| Compound | Symmetry | System | Functional | Mean atomic volume [Å3/atom] | observed |
|---|---|---|---|---|---|
| EuNi4Cd2 | I4/mcm | - | PBE+U | 17.5 | - |
| ordered In0.25Ga0.75As0.75Sb0.25 | Pmm2 | - | PBE | 26.6 | - |
| PdNi | R-3m | - | PBEsol | 12.7 | - |
| Ti3SiO8 | Cmmm | - | MACE-MPA-0 (machine-learned potential) | 9.9 | - |
| Ti2NbSi6 | C222 | - | PET-OMAD-S (machine-learned potential) | 14.0 | - |
| beta-cristobalite SiO2 | I-42d | +0.5% biaxial strain in the (001) plane | PET-OMAD-S (machine-learned potential) | 15.4 | unstrained SiO2 (P3221): volume = 12.55 Å³/atom (diffraction) |
| hexagonal MgCsCl3 | - | - | optB88-vdW | 27.5 | - |
| CoAg2Cu | P2/m | -0.8% biaxial strain in the (010) plane | EAM (force field) | 14.5 | - |
| SnPdRhTi | F-43m | pressure: 15 GPa | PBE | 15.3 | - |
| MgSiO3 | R32 | -2.4% uniaxial deformation along [1-100] | MACE-MPA-0+D3(BJ) (machine-learned potential) | 8.6 | unstrained MgSiO3 (Pbca): volume = 10.43 Å³/atom (diffraction) |
| PtCo6Mn | P4/mmm | under biaxial strain of +1.5% in the (100) plane | MACE-MPA-0 (machine-learned potential) | 12.0 | - |
| Ge | Ia-3 | at 4 GPa | LDA | 19.6 | Ge (Fd-3m) at ambient pressure: volume = 22.64 Å³/atom (298 K, diffraction) |